Calculated properties

We ran MACE-MPA-0 (machine-learned potential) on rhombohedral PbSSeSr (R3m) and found that its volume per atom is 29 A^3/atom. When tetragonal Al7Cd6GaPt2Sr4 (I-42m) is calculated with PBEsol, the volume per atom is 22 A^3/atom. We ran EAM (force field) on orthorhombic FeNi4Pt3 (Immm) and found that its volume per atom is 12 A^3/atom. When orthorhombic Cu6Ni2Ru (Immm) is calculated with HSE06 (remark: doubtful), the volume per atom is 12 A^3/atom. We ran PET-MAD-S 1.6 (machine-learned potential) on hexagonal AlGa2Sb3 (P6_3mc) and found that its volume per atom is 29 A^3/atom. We ran PBEsol on orthorhombic Au4InSb3 (Cmmm) and found that its volume per atom is 22 A^3/atom. When orthorhombic CdO3Sr2 (Immm) is calculated with AM05, the volume per atom is 16 A^3/atom. When monoclinic S3SeSn2Sr2 (Cm) is calculated with r2SCAN, the volume per atom is 28 A^3/atom. We ran PBEsol on orthorhombic Ca4CoNi3O4 (Fmmm) and found that its volume per atom is 14 A^3/atom. Measurements on Cs2SeCl6 (Fm-3m) find a volume of 30.00 Å³/atom (diffraction). When cubic Cs2SeCl6 (cesium hexachloroselenate) (Fm-3m) is calculated with PET-OMat-S (machine-learned potential), the volume per atom is 34 A^3/atom. When orthorhombic KPRb2 (Cmcm) is calculated with HSE06, the volume per atom is 39 A^3/atom. We ran HSE06 on monoclinic Nb2O6V (C2/m) and found that its volume per atom is 12 A^3/atom. In experiments on NbAs2 (C2/m), the volume is 18.01 Å³/atom (295 K, diffraction). We ran r2SCAN on NbAs2 (C2/m) and found that its volume per atom is 18 A^3/atom. We ran HSE06 on monoclinic Fe2Ta2TiV (C2/m) and found that its volume per atom is 14 A^3/atom. When orthorhombic NbRu2Ta3 (Amm2) is calculated with MACE-MPA-0 (machine-learned potential), the volume per atom is 17 A^3/atom. When cubic P2Sn (Pa-3) is calculated with PBEsol, the volume per atom is 21 A^3/atom.